Simulation summary

When rhombohedral Mo₂Cr₃Fe (space group R3̄m) is calculated with r²SCAN, the average volume per atom is 12.6 Å3/atom.
We ran r²SCAN on tetragonal HfIrCu₂ (space group P4/mmm) (lattice parameters set to HfIrRh₂ values) and found that its theoretical band-gap energy is 0.00 eV.
When orthorhombic Cu₂IrAg (space group Pmmm) (lattice parameters set to Ru₂IrAg values) is calculated with r²SCAN, the electron-phonon mass enhancement parameter λ is 0.659 and the electron mean free path (EMFP) at room temperature is 4.580 nm.
We ran PBE0 on tetragonal AgCd₂InS₄ (space group I4̄2m) (at p = 3 GPa) and found that its theoretical band-gap energy is 2.50 eV.
When monoclinic MgCdVO₄ (space group Cm) is calculated with GGA-PBEsol (remark: without LO-TO splitting), the highest Γ-point phonon frequency is 717 cm^-1.
We ran r²SCAN on β-BaHfP₂O₈ (ε_biax = -0.75% in the (0001) plane) (remark: without LO-TO splitting) and found that its highest Γ-point phonon frequency is 1219 cm^-1.
When cubic Ba₂AlVO₆ (space group Fm3̄m) is calculated with r²SCAN, the electron effective mass is 1.41 mₑ.
We ran DD-r2SCANH on orthorhombic Ba₄SSe₃ (space group Pmmm) and found that its theoretical band-gap energy is 3.60 eV.
When RbC2O2 (space group C2/m) is calculated with r²SCAN (remark: doubtful: it relaxed to a cell whose proportions differ from the given one's by over 8%; without LO-TO splitting), the highest Γ-point phonon frequency is 1797 cm^-1.
We ran r²SCAN on Fe3Se4 (space group Fd-3m) (remark: not the ground state) and found that its electronic DOS in a window of about ±0.4 eV centered on the Fermi energy is 0.981 states/eV per atom, its degree of spin polarisation around EF is -24.10 % and its maximum atom-resolved spin moment is 3.276 μ_B. In experiments on Fe3Se4 (monoclinic Cr3S4 type, C2/m), the ordered moment is 2.27 μB (powder, for Fe, 4.2 K, neutron diffraction).
We ran r²SCAN on Fr3HBr2 (space group P-3m1) and found that its maximum zone-centre vibrational frequency of the computational cell is 523.5 cm^-1.
We ran PET-OMat-S (machine-learned potential) on monoclinic NaLiZnSiSe₄ (space group Pc) and found that its bulk modulus is 32 GPa.
When monoclinic Ag₂CO₃ (space group P2₁/m) (+1.5% biaxial strain in (010), no Poisson relaxation) is calculated with vdW-DF3-opt1, the theoretical band-gap energy is 0.50 eV. In the lab, Ag2CO3 (P21/m) shows an optical gap of 2.36 eV (from a Tauc plot for an indirect gap, at an unstated temperature, by diffuse reflectance, on a powder).
When TaTiFe4 (space group F-43m) is calculated with SevenNet-0 (machine-learned potential), the vL (polycrystal) is 4.577 km s⁻¹, the transverse wave speed cT in a polycrystalline solid is 2.248 km s⁻¹ and the Debye temperature from elastic constants is 321.1 K.
When orthorhombic Fe₃CuNi₂Ge₂ (space group Fmmm) is calculated with r²SCAN, the magnetic moment per atom is 1.02 μB/atom.
We ran LDA on rhombohedral Sr₂CuO₂Cl (space group R3̄m) and found that its polycrystalline shear modulus in the Voigt-Reuss-Hill approximation is 20.88 GPa, its modulus of elasticity (Hill average) is 56.46 GPa, its elastic stiffness coefficient c11 is 98.70 GPa, its elastic stiffness coefficient c12 is 53.40 GPa and its elastic stiffness coefficient c13 is 44.14 GPa.
When rhombohedral Ba₂SSe (space group R3̄m) (-2.4% uniaxial strain parallel to [0001]) is calculated with GGA-PBEsol, the theoretical band-gap energy is 1.82 eV.
When rhombohedral LaYBi₂ (space group R3̄m) (ε_biax = +1% in the (101̄0) plane) is calculated with GGA-PBEsol, the electronic DOS in a window of about ±0.2 eV centered on the Fermi energy is 0.163 states/eV per atom, the average Fermi velocity is 5.961 10⁵ m/s, the E(ε) − E(0) is 1.674 meV/atom and the mean in-plane normal stress in the tension-positive convention is 0.825 GPa.
When tetragonal YCuGa₅ (space group P4/mmm) is calculated with HSEsol, the bulk modulus is 84 GPa.
When ZrSSe (space group P3m1) is calculated with r2SCAN+D3(BJ), the E_f is -1.72 eV per atom.
We ran DD-r2SCANH on γ-GaSe (space group R3m) (-1% uniaxial strain parallel to [11̄00]) and found that its theoretical band-gap energy is 2.32 eV. Experiment gives unstrained GaSe (R3m) a band gap of 2.0 eV.
When orthorhombic Mg₄STe₃ (space group Pmm2) is calculated with LDA, the average ε∞ is 5.409 and the zero-frequency electronic refractive index (directional average) is 2.326.
When orthorhombic CaMgSi (space group Pnma) is calculated with GGA-PBEsol, the polycrystalline shear modulus in the Voigt-Reuss-Hill approximation is 41.03 GPa, the modulus of elasticity (Hill average) is 97.95 GPa, the polycrystalline Poisson's ratio ν (Hill average) is 0.194, the vL (polycrystal) is 6.863 km s⁻¹, the transverse wave speed cT in a polycrystalline solid is 4.231 km s⁻¹ and the Debye temperature from elastic constants is 493.5 K.
We ran GGA-PBEsol on MoPAs (space group Cmc21) and found that its wavenumber of the lowest-lying optical phonon at the Brillouin zone centre (negative if imaginary) is 146.4 cm^-1.
When triclinic MgGa₂SeSTe₂ (space group P1) is calculated with r²SCAN, the ρ is 4.456 g/cm³, the nearest-neighbor distance averaged over all atoms is 2.439 Å, the unit-cell edge length a is 5.872 Å, the unit-cell parameter b is 6.106 Å, the unit-cell parameter c is 6.884 Å and the average of the 4 shortest interatomic distances from the Ga site is 2.494 Å.
When hexagonal Zr₃V₃SiAs₂ (space group P6̄2m) is calculated with HSE, the magnetic moment per atom is 0.55 μB/atom.
We ran LAK on VMnGa (space group I4mm) (remark: doubtful: it includes the strain energy of another functional's geometry) and found that its E_f is 0.07 eV per atom.
We ran GGA-PBEsol on hexagonal NaZnP (space group P6̄m2) and found that its wavenumber of the lowest-lying optical phonon at the Brillouin zone centre (negative if imaginary) is 115.8 cm^-1.
When cubic Mg₃ZnSe₄ (space group P4̄3m) is calculated with LDA, the theoretical band-gap energy is 2.11 eV.
When monoclinic K₂TlInBr₄ (space group P2/m) is calculated with evGW@r2SCAN, the theoretical minimum direct energy gap is 5.071 eV.
When Pt2CuAl (space group I4/mmm) is calculated with r²SCAN, the unit-cell edge length a is 4.001 Å, the unit-cell parameter c is 6.876 Å, the ρ is 14.50 g/cm³, the nearest-neighbor distance averaged over all atoms is 2.638 Å and the min. NN distance for Pt is 2.638 Å.
We ran HSE on cubic VGe (space group P2₁3) and found that its E_f is -0.31 eV per atom.